Computed values

cubic LaNa3O3 in Pm-3m, No. 221 / HSE06, on r2SCAN's cells / HSE06 bandgap pressure coefficient dE_g/dP: -16.1 meV per GPa / V(dE_g/dV) from HSE06: 1.27 eV
monoclinic VIrO4 in Cc, No. 9 / r2SCAN+rVV10 / volume: 10 Å3/atom
hexagonal SnAgSc in P-62m, No. 189 / r2SCAN / shear modulus of elasticity: 42 GPa / elastic modulus: 108 GPa
K2PdC4 in P-3m1 / r2SCAN / enthalpy of formation: 0.2 eV per atom
tetragonal RhRu3Sr2Si4 in P-4m2, No. 115 / r2SCAN / density: 6.32 g/cm^3 / energy relative to competing phases: -6 meV atom⁻¹ / cohesive energy of the solid: 5.46 eV per atom / density of states at the Fermi level: 0.54 per eV per atom
monoclinic NbKF5 in C2/c, No. 15 / r2SCAN / volume: 19 Å3/atom
(CNCl)(CCl4) in P21/m / r2SCAN+D4 / density: 1.81 g/cm^3 / energy relative to competing phases: 180 meV atom⁻¹
monoclinic Nb2Ba3O8 in C2, No. 5 / r2SCAN / density: 5.32 g/cm^3 / energy relative to competing phases: 24 meV atom⁻¹ / cohesive energy of the solid: 6.37 eV per atom
NaBePO4 in I-4 / HSE06 / volume: 11 Å3/atom; vs experimental value: NaBePO4 (P21/c): volume = 10.65 Å³/atom (diffraction)
monoclinic NaSc2O4H in P21/m, No. 11 / r2SCAN / density: 3.35 g/cm^3 / cohesive energy of the solid: 5.79 eV per atom
BiAu3I6 in P312 / G0W0 with spin-orbit coupling / calculated Eg: 2.1 eV
monoclinic Rb2C2O5 in P21, No. 4 / r2SCAN / calculated smallest direct band-gap energy Eg,dir: 5.72 eV
monoclinic Mn3Ag2O8 in C2, No. 5 / r2SCAN+U / maximum on-site magnetic moment: 2.65 μB / magnetization: 0.55 T / FM stabilisation energy against the most favourable competing order: 3 meV per magnetic atom
SbOF3 in I-43m / r2SCAN+D4 / E_latt: 122.9 kJ/mol
cubic Co2MnLi in Fm-3m, No. 225 / r2SCAN / maximum on-site magnetic moment: 2.93 μB / magnetization: 0.00 T / spin polarization ratio at the Fermi energy (absolute value): 0.0 % / FM stabilisation energy against the most favourable competing order: -18 meV per magnetic atom
NaTl2MoF6 in Fm-3m / r2SCAN+U / density: 6.67 g/cm^3; vs experimental value: density = 6.45 g/cm³ (elpasolite, powder)
orthorhombic Fe4Ba4O9 in Fmmm, No. 69 / r2SCAN / enthalpy of formation: -2.3 eV per atom
monoclinic Fe5O7 in Cm, No. 8 / spin-polarised G0W0 from HSE06 / E(lowest unoccupied d) − E_CBM (G₀W₀/HSE06): 0.00 eV
tetragonal Mo2Ba3O5I2 in I4/mmm, No. 139 / HSE06 / calculated Eg: 2.0 eV
cubic ZrHgCs2F6 in Fm-3m, No. 225 / r2SCAN / magnetic moment per atom: 0.0 μ_B/atom
orthorhombic K2H4S3O12 in Fdd2, No. 43 / r2SCAN+rVV10 / density: 2.17 g/cm^3 / energy relative to competing phases: 30 meV atom⁻¹ / cohesive energy of the solid: 4.13 eV per atom
HoOCl in P4/nmm / r2SCAN+rVV10 / density: 7.38 g/cm^3 / energy relative to competing phases: -115 meV atom⁻¹
tetragonal silicon dioxide (SiO2) in I-4m2, No. 119 / HSE06 / calculated Eg: 7.5 eV; vs experimental value: SiO2 (P3121): band gap = 8.6 eV (XPS valence edge plus core-level electron energy loss onset)
tetragonal FeTiH4 in P4/mmm, No. 123 / PBEsol / magnetic moment per atom: 0.0 μ_B/atom
hexagonal thallium cobalt trichloride (TlCoCl3) in P63/mmc, No. 194 / r2SCAN+U+rVV10 / calculated Eg: 2.9 eV
triclinic Au3KAs2 in P1, No. 1, no spin / r2SCAN / volume: 30 Å3/atom
AgMgAlF6 in Pmma / HSE06 / calculated Eg: 5.0 eV
TlAuCl6 in F-43m / r2SCAN / compression modulus: 12 GPa
monoclinic ScCsSe2 in C2/c, No. 15 / r2SCAN+rVV10 (remark: the crystal is unstable) / reaction energy ΔE_rxn for decomposition releasing Se(s): 1.66 eV per Se atom
U2Mo3Si4 in P21/c / r2SCAN / volume: 17 Å3/atom
orthorhombic lead metastannate (PbSnO3) in Imma, No. 74 / r2SCAN / enthalpy of formation: -1.6 eV per atom
hexagonal SnNiCo in P63/mmc, No. 194 / r2SCAN+rVV10 / volume: 14 Å3/atom; vs experimental value: volume = 12.76 Å³/atom (diffraction)